Computed values

Calculations on tetragonal Li2BaTa2O7 (#139) (+0.75% axial strain in the [110] direction) with DFT (r2SCAN) yield an a-axis lattice constant of 4.003 Å, a c-axis length of 18.05 Å, a calculated density of 7.175 g/cc, an average nearest-neighbour interatomic distance of 2.048 Å, a shortest Ta nearest-neighbour distance of 1.862 Å and a largest Ta–ligand distance in the first coordination shell of 2.155 Å.

Calculations on trigonal Pb5C4Ge (#156) (at 3 GPa) with DFT (r2SCAN) yield an a-axis lattice constant of 3.806 Å, a c-axis length of 16.18 Å, a calculated density of 9.463 g/cc, an average nearest-neighbour interatomic distance of 2.321 Å, a shortest C nearest-neighbour distance of 2.254 Å and a largest C–ligand distance in the first coordination shell of 2.322 Å.

Calculations on tetragonal Hf2ZrTiO8 (#111) (ε_biax = -1.5% in the (001) plane) with DFT-LDA yield an a-axis lattice constant of 4.911 Å, a c-axis length of 5.054 Å, a calculated density of 8.502 g/cc, an average nearest-neighbour interatomic distance of 1.964 Å, a shortest Ti nearest-neighbour distance of 1.847 Å and a largest Ti–ligand distance in the first coordination shell of 1.847 Å.

Calculations on hexagonal InGaSeTe (#187) (at 2 GPa) with PBE+D3(BJ) yield an a-axis lattice constant of 3.994 Å, a c-axis length of 16.12 Å, a calculated density of 5.832 g/cc, an average nearest-neighbour interatomic distance of 2.619 Å, a shortest Te nearest-neighbour distance of 2.774 Å and a largest Te–ligand distance in the first coordination shell of 2.774 Å.

With DFT (PBEsol), we obtain for orthorhombic CoNi2Si6 (#71) (-3% axial strain in the [100] direction) an a-axis lattice constant of 3.666 Å, a cell parameter along the b axis of 5.437 Å, a c-axis length of 11.34 Å, a calculated density of 5.067 g/cc, an average nearest-neighbour interatomic distance of 2.293 Å and a shortest Co nearest-neighbour distance of 2.284 Å.

Calculations on hexagonal KCo2In9 (#191) with DFT (PBE) yield an a-axis lattice constant of 8.866 Å and a c-axis length of 4.293 Å. As measured, it has a = 8.791, c = 4.236 Å (293 K, diffraction).

Calculations on tetragonal RuAl2 (#139) (at 12 GPa) with DFT (PBE) yield an a-axis lattice constant of 3.086 Å, a c-axis length of 8.289 Å, a calculated density of 6.521 g/cc, an average nearest-neighbour interatomic distance of 2.556 Å, a shortest Al nearest-neighbour distance of 2.556 Å and a largest Al–ligand distance in the first coordination shell of 3.086 Å. Experiment gives RuAl2 (Fddd) at ambient pressure a density of 6.206 g/cm³ (X-ray).

With DFT (PBE), we obtain for cubic Pb2ScTaO6 (#225) an a-axis lattice constant of 8.203 Å, a calculated density of 8.859 g/cc and an average nearest-neighbour interatomic distance of 2.190 Å. Measurements on it find a = 8.136 Å (powder X-ray diffraction).

Calculations on hexagonal ZrFe6Ge6 (#191) (spin polarization neglected) with DFT (PBE) yield an a-axis lattice constant of 5.059 Å, a c-axis length of 7.828 Å, a calculated density of 8.252 g/cc and an average nearest-neighbour interatomic distance of 2.461 Å. Experiment gives ZrFe6Ge6 (P6/mmm) a = 5.053, c = 8.028 Å (300 K, powder neutron diffraction).

With DFT-LDA, we obtain for TaSbO5 (Pm) (-1.6% biaxial strain in the (100) plane) an a-axis lattice constant of 3.847 Å, a cell parameter along the b axis of 3.752 Å, a c-axis length of 6.583 Å, a calculated density of 6.843 g/cc, an average nearest-neighbour interatomic distance of 1.902 Å and a shortest Sb nearest-neighbour distance of 1.877 Å.

With DFT (PBEsol), we obtain for rhombohedral MgZnSn2O6 (#146) (at 8 GPa) an a-axis lattice constant of 5.232 Å, a c-axis length of 13.78 Å, a calculated density of 6.455 g/cc, an average nearest-neighbour interatomic distance of 2.010 Å, a shortest Mg nearest-neighbour distance of 2.014 Å and a largest Mg–ligand distance in the first coordination shell of 2.133 Å.

Calculations on rhombohedral Mo2Si5C7 (#160) (ε_biax = +1% in the (0001) plane) with DFT (PBEsol) yield an a-axis lattice constant of 3.122 Å, a c-axis length of 55.37 Å, a calculated density of 4.437 g/cc, an average nearest-neighbour interatomic distance of 1.918 Å, a shortest Si nearest-neighbour distance of 1.889 Å and a largest Si–ligand distance in the first coordination shell of 1.915 Å.

Calculations on orthorhombic HfZr2TiO8 (#38) with DFT (PBEsol) yield an a-axis lattice constant of 3.532 Å, a cell parameter along the b axis of 7.051 Å, a c-axis length of 10.34 Å, a calculated density of 6.924 g/cc and an average nearest-neighbour interatomic distance of 2.003 Å.

Calculations on orthorhombic W3Ge2Si4 (#42) with DFT (r2SCAN) yield an a-axis lattice constant of 4.600 Å, a cell parameter along the b axis of 13.79 Å, a c-axis length of 7.925 Å, a calculated density of 10.69 g/cc and an average nearest-neighbour interatomic distance of 2.600 Å.

With DFT (PBEsol), we obtain for cubic Co (#225) (spin polarization neglected) an a-axis lattice constant of 3.404 Å, a calculated density of 9.925 g/cc and an average nearest-neighbour interatomic distance of 2.407 Å. As measured, Co (fcc, Fm-3m) has a = 3.55 Å (298 K) and a density of 8.8 g/cm³ (298 K).

Calculations on monoclinic ordered Mg0.375Zn0.625O (#6) (+2% axial strain in the [001] direction) with DFT (r2SCAN) yield an a-axis lattice constant of 7.793 Å, a cell parameter along the b axis of 3.234 Å, a c-axis length of 7.584 Å, a calculated density of 4.602 g/cc, an average nearest-neighbour interatomic distance of 1.971 Å and a shortest O nearest-neighbour distance of 1.957 Å.